C3H8INO2 (P21/c): calculated and measured properties

Volume. Calculations give 11.43 Å³/atom with r²SCAN+rVV10. Measurements give 11.74 Å³/atom (100 K, diffraction).